| Crystal | Symmetry | System | measured | Theory | Remark | Result |
|---|---|---|---|---|---|---|
| wurtzite cadmium selenide | #186 | - | band gap 1.75 eV (wurtzite, 298 K) | LDA+SOC | - | calculated E$_{g}$^dir 0.193 eV |
| Cd1 Pb2 Se4 Sn1 | #10 | - | - | LDA | - | cell volume per atom 25.4 A^3/atom |
| ordered Rb$_{0.5}$K$_{0.5}$CaSb | #99 | - | - | r²SCAN | doubtful | harmonic mean of the directional hole effective masses 2.467 m_0 |
| Br1 H1 Sn1 Te1 | #160 | - | - | HSE06+D3(BJ) | without LO-TO splitting | highest-frequency Γ mode without LO–TO splitting 866 cm⁻¹ |
| Hf1 O9 Pb3 Ti2 | #99 | - | - | r²SCAN | - | harmonic mean of the directional hole effective masses 0.543 m_0 |
| In2 K1 Se4 Ta1 | #121 | - | - | PBEsol | - | harmonic mean of the directional hole effective masses 0.448 m_0; isotropic shear modulus μ (Hill approximation) 7.03 GPa; aggregate Young's modulus Y (VRH) 19.00 GPa; c$_{11}$ 57.30 GPa; c$_{12}$ 9.64 GPa; c$_{13}$ 8.63 GPa |
| AgF (silver fluoride) | #194 | (0001) plane strained biaxially by +2.4% | - | PET-OMat-S (machine-learned potential) | - | E(ε) − E(0) 1.556 meV per atom; mean in-plane normal stress in the tension-positive convention 0.730 GPa |
| rock-salt gallium nitride | - | (110) plane strained biaxially by +4.5% | - | r²SCAN | - | E(ε) − E(0) 62.03 meV per atom; mean in-plane normal stress in the tension-positive convention 21.84 GPa |
| Sr2SnI6 | C2/m | - | - | HSE06+D3(BJ) | - | m$_{e}$* 0.66 m_0 |
| Hf3CO2 | Immm | on the lattice of Hf3CN2 | - | r²SCAN | without LO-TO splitting | highest-frequency Γ mode without LO–TO splitting 708 cm⁻¹ |
| CsRbSbF5 | Amm2 | - | - | r²SCAN | - | calculated density 4.469 g/cm3; avg. NN distance r$_{NN}$ 2.273 Å; a-axis length 6.967 Å; unit cell dimension b 6.557 Å; cell parameter along the c axis 14.16 Å; mean nearest-neighbour (NN) distance of rubidium for a coordination number of 5 2.916 Å |
| K1 S2 Tb1 | #166 | - | volume 25.94 Å³/atom (295 K, diffraction) | PBEsol | - | cell volume per atom 25.2 A^3/atom |
| Cu1 F1 Sr1 Te1 | #129 | - | - | PBEsol | doubtful: two programs disagree under PBEsol | minimum optical phonon frequency ω$_{min}$ at the Γ point (imaginary modes negative) 14.86 cm⁻¹ |
| Ba1 Ca1 P2 Zn1 | #36 | - | - | PET-OMat-S (machine-learned potential) | without LO-TO splitting | highest-frequency Γ mode without LO–TO splitting 276 cm⁻¹ |
| cubic MgTi$_{2}$O$_{4}$ | - | (110) plane strained biaxially by +1% | - | r2SCAN+rVV10 | - | calculated band gap 0.00 eV |
| Hf3 Nb5 Ru4 | #139 | -1% [001] uniaxial strain | - | r²SCAN | - | average transverse strain 0.334 % |
| Hg4BeSeTe4 | R3m | - | - | r2SCAN+D3(BJ)-ATM | - | formation energy per atom -0.19 eV/atom |
| Pb2 S3 Sn1 | #44 | - | - | HSE06 | - | calculated band gap 0.15 eV |
| Al4 Au1 Pd2 | #65 | - | - | r²SCAN | - | electron-phonon coupling strength λ 0.433; electronic mean free path ℓ at 300 K 12.81 nm |
| Ba2 Ir1 Ni1 O6 | #225 | - | - | rMGGAC | - | net magnetization 0.50 Bohr magnetons per atom |
| InP | P42/mnm | - | InP (zincblende, F-43m): band gap 1.34 eV (300 K, direct) | PBEsol+SOC | - | calculated E$_{g}$^dir 0.603 eV |
| ordered CdMnSe$_{0.5}$Te$_{1.5}$ | #156 | at the lattice parameters of Cd$_{2}$Zn$_{2}$SeTe$_{3}$ | - | PET-OMat-S (machine-learned potential) | without LO-TO splitting | highest-frequency Γ mode without LO–TO splitting 201 cm⁻¹ |
| V1 Zn5 | #65 | - | - | HSE06 | - | minimum optical phonon frequency ω$_{min}$ at the Γ point (imaginary modes negative) 122.9 cm⁻¹ |
| Be1 Hg4 S4 Se1 | #160 | - | - | r²SCAN | - | minimum optical phonon frequency ω$_{min}$ at the Γ point (imaginary modes negative) 15.59 cm⁻¹ |